Calculated properties

| Crystal | Symmetry | Case | Theory | Volume [Å³ per atom] | measured |
|---|---|---|---|---|---|
| Cu3Ni2Ru | P3m1, #156 | - | rMS-RPBEl | 11.7 | - |
| antifluorite Na2S | - | - | N12 | 22.5 | volume = 23.39 Å³/atom (diffraction) |
| Si | Ia-3, #206 | at 4.5 GPa | TPSS | 17.4 | Si (Ia-3) at ambient pressure: volume = 18.26 Å³/atom (diffraction) |
| ordered CdS0.2Te0.8 | R3m, #160 | -0.8% strain applied along the [1-100] axis | GGA-PBEsol | 32.1 | - |
| VPt | P4/mmm | +4.5% biaxial strain in the (100) plane | SCAN | 14.6 | unstrained VPt (P4/mmm): volume = 14.08 Å³/atom (diffraction) |
| Cl6SnZn | R-3, #148 | - | r²SCAN | 23.2 | - |
| Cs2MgSiTe4 | I-42m, #121 | - | r²SCAN | 38.7 | - |
| Al3GaN3P | Amm2, #38 | - | r²SCAN | 12.7 | - |
| Fr2RbH3 | I4/mmm | -1% biaxial strain in the (100) plane | revTPSS | 31.4 | - |
| Pb4S5Sn | C2/m, #12 | - | HSE06 | 26.2 | - |
| Lu6P3Se2Te | C2/m, #12 | - | r2SCAN+D3(BJ) | 22.1 | - |
| Bi2Cs2MgSr | P-4m2, #115 | - | MS-B86bl | 46.6 | - |
| GeInLaSi | P3m1, #156 | - | HSE12 | 24.2 | - |
| ordered NbS0.75Se1.25 | P3m1, #156 | - | SCAN+rVV10 | 21.4 | - |
| ordered Mg0.2Hg0.8S0.2Te0.8 | Imm2, #44 | - | GGA-PBEsol | 32.0 | - |
| high-pressure clinoenstatite (MgO3Si) | - | at 4 GPa | r²SCAN | 9.8 | MgO3Si (Pbca) at ambient pressure: volume = 10.39 Å³/atom (diffraction) |